Calculated properties

With r²SCAN, we obtain for Hf3TiP4 [P3m1, #156] (at 7.5 GPa) (remark: without LO-TO splitting) a highest zone-center phonon frequency of 418 cm-1.
With r²SCAN, we obtain for SrWO4 [R-3m, #166] (remark: without LO-TO splitting) a highest zone-center phonon frequency of 832 cm-1. Measurements on SrWO4 (I41/a) find a highest zone-centre phonon of 921 cm⁻¹ (room-temperature Raman scattering).
Calculations on Y5AlN6 [Cmmm, #65] with HSE06 (remark: without LO-TO splitting) yield a highest zone-center phonon frequency of 611 cm-1.
With r²SCAN, we obtain for Al2PAs [Pmc21, #26] (at 6 GPa) (remark: without LO-TO splitting) a highest zone-center phonon frequency of 467 cm-1.